First-principles data

PBE predicts that Nb5Cu4Si4 [I4/m] (+0.5% biaxial strain in the (001) plane) has a strain normal to the (001) plane of -0.442 %.

LAK gives SnBrI [P3m1] a calculated band gap of 2.3 eV.

PET-OMAD-S (machine-learned potential) predicts that niobium monophosphide (NbP) [I4_1md] has a formation energy of -1.1 eV per atom.

r2SCAN gives Ca5ZnO6 [P-6m2] an electron effective mass of 0.49 electron masses.

r2SCAN+D4 predicts that ordered HgSe0.75S0.25 [P-43m] (remark: without LO-TO splitting) has a highest zone-center phonon of 236 cm⁻¹.

When GaN (P63mc) at ambient pressure is measured, the volume is 11.52 Å³/atom (diffraction). GFN1-xTB (tight binding) predicts that wurtzite GaN [P63mc] (at 7.5 GPa) has a volume of 12 Å³ per atom.

PBEsol predicts that Ag2Cu3Al3 [C2/m] (external pressure of 6 GPa) has a density of states within about 0.2 eV of the Fermi level of 0.219 states/eV per atom.

PBE gives Nb4V2C3N3 [P3m1] (biaxially strained by +3% in the (11-20) plane) a density of states within about 0.4 eV of the Fermi level of 0.529 states/eV per atom.

rev-vdW-DF2 gives GeY2Sb2Te7 [P3m1] (biaxially strained by +3% in the (0001) plane) a volume of 33 Å³ per atom.

r2SCAN gives GeSc2Te4 [I-4m2] a density of 5.465 g/cm³, a mean distance to the nearest neighbour of 2.909 Å, a lattice constant a of 5.908 Å, a lattice constant c of 11.72 Å and a mean distance from the Sc site to its 6 nearest neighbours of 2.937 Å.

revPBE predicts that AuAgGa2 [Fm-3m] (external pressure of 12 GPa) has a calculated band gap of 0.0 eV.

PET-OMat-S (machine-learned potential) gives Cu4PtNi2Al [R-3m] a volume of 12 Å³ per atom.

MACE-MPA-0 (machine-learned potential) gives ordered Hf0.5Ti0.5N [P3m1] (+1% uniaxial deformation along [1-100]) an energy relative to the unstrained cell of 1.141 meV/atom and a uniaxial stress, positive in tension of 3.426 GPa.

SevenNet-0 (machine-learned potential) gives SnSi2Ge3 [Imm2] (-0.5% uniaxial deformation along [001]) a volume of 24 Å³ per atom.

PBEsol predicts that Hf3NbO8 [I-42m] (-1.5% axial strain along [001] at fixed cross-section) has an energy relative to the unstrained cell of 2.546 meV/atom and a uniaxial stress, positive in tension of -5.339 GPa.

PBEsol gives ordered Mg0.4Zn0.6O [Imm2] (biaxially strained by +3.6% in the (010) plane) a longest distance from Zn to its first shell of neighbours of 2.020 Å and a strain normal to the (010) plane of -2.884 %.

PBE gives VSi [Amm2] (+0.5% uniaxial strain along [001]) a longest distance from Si to its first shell of neighbours of 2.979 Å.

PBEsol predicts that Au3In2Sn [C2/m] has a volume of 21 Å³ per atom.

r2SCAN predicts that Mo6TlTe8 [R-3] has a volume of 26 Å³ per atom.

PBEsol predicts that cubic zinc(II) sulfide (-2% uniaxial deformation along [111]) has an energy relative to the unstrained cell of 3.073 meV/atom and a uniaxial stress, positive in tension of -2.417 GPa.

When Cu (cubic, Fm-3m) is measured, the density is 8.96 g/cm³ (298 K). LDA gives copper (Cu) [Fd-3m] (remark: doubtful) a density of 9.088 g/cm³, a mean distance to the nearest neighbour of 2.442 Å, a lattice constant a of 6.532 Å and a mean distance from the Cu site to its first shell of neighbours of 2.554 Å.

In the lab, unstrained SiC (cubic, F-43m) shows a smallest direct gap of 6.0 eV (300 K). r2SCAN gives 3C-SiC [F-43m] (+1.5% biaxial strain in the (110) plane) a calculated smallest direct gap of 4.837 eV.

MACE-MPA-0 (machine-learned potential) gives Sr2RuSnO6 [I4/m] (+1.5% uniaxial deformation along [110]) (remark: not the ground state) a volume of 13 Å³ per atom.

GFN1-xTB (tight binding) predicts that ordered WNbSe3.5Te0.5 [P3m1] has a volume of 18 Å³ per atom.